Computed values

At the HSEsol level, Cu5 Rh1 (#123) (remark: without LO-TO splitting) shows a highest Γ-point phonon frequency of 256 cm⁻¹. At the MACE-MPA-0 (machine-learned potential) level, Bi2 Ca1 O6 (#162) ((0001) biaxial strain, ε∥ = +1%, ε⊥ = 0) (remark: without LO-TO splitting) shows a highest Γ-point phonon frequency of 559 cm⁻¹. According to r2SCAN, Al7 As1 N2 P4 (#160) (remark: without LO-TO splitting) has a highest Γ-point phonon frequency of 737 cm⁻¹. According to PBEsol, Cd3 Nb2 O8 (#12) (remark: without LO-TO splitting) has a highest Γ-point phonon frequency of 823 cm⁻¹. At the PET-OMAD-S (machine-learned potential) level, SnZnSe2 (Cm) (remark: without LO-TO splitting) shows a highest Γ-point phonon frequency of 223 cm⁻¹. According to PBEsol, TaIr5 (C2/m) (remark: without LO-TO splitting) has a highest Γ-point phonon frequency of 179 cm⁻¹. According to PBEsol, C3 Ge4 Sn5 (#8) (remark: without LO-TO splitting) has a highest Γ-point phonon frequency of 951 cm⁻¹. At the r2SCAN level, InGaAsSb (P21/m) (on the lattice of InGaPSb) (remark: without LO-TO splitting) shows a highest Γ-point phonon frequency of 236 cm⁻¹. According to GAM, Cr2 In1 (#139) (remark: without LO-TO splitting) has a highest Γ-point phonon frequency of 354 cm⁻¹. At the r2SCAN level, scheelite-type BaWO4 (I41/a) (remark: without LO-TO splitting) shows a highest Γ-point phonon frequency of 938 cm⁻¹. Experimentally, BaWO4 (I41/a) has a highest zone-centre phonon of 925 cm⁻¹ (spontaneous Raman). At the PET-OMat-S (machine-learned potential) level, vanadium diantimonide (#140) ((110) biaxial strain, ε∥ = -3%, ε⊥ = 0) (remark: without LO-TO splitting) shows a highest Γ-point phonon frequency of 283 cm⁻¹. At the r²SCAN+D3(BJ) level, montroydite (mercury oxide) (#62) ((001) in-plane biaxial strain of -1%) (remark: without LO-TO splitting) shows a highest Γ-point phonon frequency of 588 cm⁻¹. At the PET-OMAD-S (machine-learned potential) level, ordered Hg0.25Zn0.75S0.75Se0.25 (#160) (remark: without LO-TO splitting) shows a highest Γ-point phonon frequency of 331 cm⁻¹. According to GFN1-xTB (tight binding), PbTe2 (I4/mcm) (remark: without LO-TO splitting) has a highest Γ-point phonon frequency of 224 cm⁻¹. At the PBEsol level, CaCo2O6 (P-31m) (+0.75% uniaxial strain along [11-20]) (remark: without LO-TO splitting) shows a highest Γ-point phonon frequency of 671 cm⁻¹. At the HSE06 level, Co1 Ir5 (#123) (remark: without LO-TO splitting) shows a highest Γ-point phonon frequency of 246 cm⁻¹. According to r2SCAN, As1 Ga6 P2 Sb3 (#12) (fixed In6AsP2Sb3 cell) (remark: without LO-TO splitting) has a highest Γ-point phonon frequency of 213 cm⁻¹. At the SevenNet-0 (machine-learned potential) level, scandium sesquiselenide (#62) (remark: without LO-TO splitting) shows a highest Γ-point phonon frequency of 244 cm⁻¹. According to vdW-DF-C09, Cu4 Ga1 Sc1 (#216) (remark: without LO-TO splitting) has a highest Γ-point phonon frequency of 364 cm⁻¹. At the r2SCAN level, Al1 Co2 Si1 (#123) (remark: without LO-TO splitting) shows a highest Γ-point phonon frequency of 404 cm⁻¹. According to PET-OMAD-S (machine-learned potential), Cd1 Pb3 S2 Se2 (#25) (fixed MgPb3S2Se2 cell) (remark: without LO-TO splitting) has a highest Γ-point phonon frequency of 198 cm⁻¹. According to SevenNet-l3i5 (machine-learned potential), As1 B4 N2 P1 (#160) (+2.4% uniaxial strain parallel to [11-20]) (remark: without LO-TO splitting) has a highest Γ-point phonon frequency of 1086 cm⁻¹. According to r2SCAN, ordered Al1.5Ga0.5CO (#42) (remark: without LO-TO splitting) has a highest Γ-point phonon frequency of 825 cm⁻¹. According to PBEsol, Ag1 Cu1 Ge1 Te4 Zn1 (#82) ((001) in-plane biaxial strain of +0.75%) (remark: without LO-TO splitting) has a highest Γ-point phonon frequency of 213 cm⁻¹.